Simulation summary

According to DFT (r2SCAN), PdMoTe4 (space group P2_1/c) has an avg. NN distance at the Te site (4 neighbors) of 2.797 Å.
According to DFT (PBEsol), CrV2TiN4 (space group Cmmm) (remark: doubtful) has a volume per atom of 8.7 A^3/atom.
At the DFT (r2SCAN) level, NiRh2Ru7 (space group P3m1) ((0001) biaxial strain, ε = -4.5%) shows a volume per atom of 12.5 A^3/atom.
According to PET-OMAD-S (machine-learned potential), Nb2WMo4 (space group Fmm2) has a volume per atom of 15.9 A^3/atom.
At the hybrid DFT (HSE06) level, Al6ScBN8 (space group P3m1) shows a ρ of 3.320 g/cc, an average nearest-neighbor distance ⟨d_NN⟩ of 1.839 Å, an a of 3.091 Å, a lattice constant c of 19.93 Å and an avg. NN distance at the Sc site (4 neighbors) of 2.019 Å.
At the SevenNet-l3i5 (machine-learned potential) level, Co3Hf (space group Pm-3m) (remark: without LO-TO splitting) shows a highest Γ-point phonon frequency of 215 cm^-1.
According to EAM (force field), TaMo3 (space group Immm) (-1% uniaxial strain along [001]) has an energy relative to the unstrained structure of 1.406 meV/atom and a σ_uniaxial (tensile > 0) of -2.787 GPa.
According to DFT (r2SCAN), Sc4RhCu2In (space group R-3m) (at 16 GPa) has an a of 4.504 Å, a lattice constant c of 22.11 Å, a ρ of 6.728 g/cc, an average nearest-neighbor distance ⟨d_NN⟩ of 2.668 Å, a shortest Rh–X distance (X in the first shell) of 2.584 Å and a longest Rh bond length in the first coordination shell of 2.717 Å.
At the DFT (r2SCAN) level, Cs3PSeS2 (space group Cm) (Cm configuration, 33% heteroatomic pairs) shows a ρ of 3.806 g/cc, an average nearest-neighbor distance ⟨d_NN⟩ of 2.733 Å, an a of 11.35 Å, a b of 11.03 Å, a lattice constant c of 7.998 Å and an angle β between the conventional lattice vectors a and c of 92.91 degrees.
At the hybrid DFT (HSE06) level, Cs2NiTeO6 (space group P-3m1) (at 12 GPa) shows a volume per atom of 14.8 A^3/atom.
At the r2SCAN+D3(BJ) level, Cu4Sb4Se3STe4 (space group Pm) ((001) biaxial strain, ε = -2%) shows an electron effective mass of 0.15 m0.
According to DFT (PBEsol), B2 CuPd has a density of states within about 0.2 eV of the Fermi energy of 0.997 states/eV per atom, an average Fermi velocity of 3.067 10⁵ m/s, a G_H of 53.93 GPa, a VRH Young's modulus of 147.8 GPa, a C11 of 213.6 GPa and a C12 of 176.8 GPa.
According to hybrid DFT (HSE06), AgLaSbF (space group P4/nmm) (in the LaAgAsF lattice) has a computed bandgap energy of 0.00 eV.
At the PBEsol+DMFT level, MnSrSO6 (space group P312) shows a largest local d moment surviving at long times in the paramagnet of 2.963 μ_B and a largest equal-time local magnetic moment of any d shell of 3.165 μ_B.
According to DFT (r2SCAN), PdRh (space group I4_1/amd) has a computed bandgap energy of 0.00 eV.
According to MS0, Cs4Ag2PBi (space group Amm2) has a strong-absorption onset (α = 10 μm⁻¹) of 1.997 eV, a reflectivity R(λ = 589 nm) of 33.03 %, an index of refraction at 589 nm of 3.574, an extinction coefficient κ (λ = 589 nm) of 0.652, an index of refraction at 193 nm of 1.027 and an extinction coefficient κ (λ = 193 nm) of 1.009.
According to PET-OMAD-S (machine-learned potential), CsYCdCl6 (space group P312) has a C44 of 5.55 GPa, a Poisson's ratio (Voigt–Reuss–Hill average) of 0.339, a longitudinal sound velocity v_l (polycrystalline) of 2.594 km/s, an isotropic aggregate V_S of 1.280 km/s and a Debye temperature Θ_D from the average sound velocity of 131.8 K.
According to r2SCAN+rVV10, C12H4Br4Se2S4 (space group P-1) (in the C12H4I4Se2S4 lattice) has an average nearest-neighbor distance ⟨d_NN⟩ of 1.463 Å and an avg. 1NN shell distance (Br site) of 1.900 Å.
At the HSE06+D3(BJ) level, AlGa3Se3S (space group P3m1) shows a computed bandgap energy of 1.82 eV.
According to evGW0@r2SCAN, rock salt KBr (space group Fm-3m) (uniaxial strain ε = -1.5% along [111]) has a computed bandgap energy of 7.72 eV. Measurements on unstrained KBr (rock-salt, Fm-3m) find a band gap of 7.5 eV (approximate).
At the PET-MAD-S 1.6 (machine-learned potential) level, RuZrSi (space group P-62m) shows a heat of formation of -1.01 eV atom⁻¹.
At the hybrid DFT (HSE06) level, ZnTa3 (space group Pm-3n) (remark: doubtful) shows a density of states within about 0.2 eV of the Fermi energy of 0.755 states/eV per atom.
At the MEAM (force field) level, Ni7V (space group Fm-3m) ((001) biaxial strain, ε = +2%) shows a volume per atom of 11.8 A^3/atom.
At the PET-OMat-S (machine-learned potential) level, AgLiTl2Br2Cl2 (space group Pmm2) shows a volume per atom of 29.6 A^3/atom.
According to DFT (LDA), Pd3FeB4 (space group Pmm2) has a volume per atom of 9.3 A^3/atom.
At the DFT (r2SCAN) level, Ni3O4 (space group Cmmm) (+3% biaxial strain in the (001) plane, other dimensions held) shows an average nearest-neighbor distance ⟨d_NN⟩ of 1.934 Å, a shortest O–X distance (X in the first shell) of 1.883 Å and a longest O bond length in the first coordination shell of 2.078 Å.
At the DFT (PBEsol) level, Cu3Sn (space group I4/mmm) shows a volume per atom of 13.9 A^3/atom. In experiments on Cu3Sn (Cmcm), the volume is 14.29 Å³/atom (293 K, diffraction).
According to PBEsol+SOC, Np4O4IBr3 (space group I4mm) has a magnetic moment of 1.22 μB per atom.
According to DFT (r2SCAN), In2Rh4HfSi (space group P4/mmm) ((001) biaxial strain, ε = +1%) has a volume per atom of 15.7 A^3/atom.
At the EAM (force field) level, Pt5CoFe (space group R3m) shows a volume per atom of 13.8 A^3/atom.
According to DFT (r2SCAN), InMnTiC (space group P6_3mc) has a density of states within about 0.2 eV of the Fermi energy of 0.426 states/eV per atom, a spin polarization P close to the Fermi level of 18.16 %, a G_H of 87.26 GPa, a VRH Young's modulus of 203.1 GPa, a C11 of 231.3 GPa and a C12 of 46.96 GPa.
According to DFT (r2SCAN), VTi2ZrC4 (space group C2/m) ((001) biaxial strain, ε = -3.6%) (remark: doubtful: the average over energy may be far from the value at the Fermi level itself, and can even change the other way) has a density of states within about 0.2 eV of the Fermi energy of 0.263 states/eV per atom.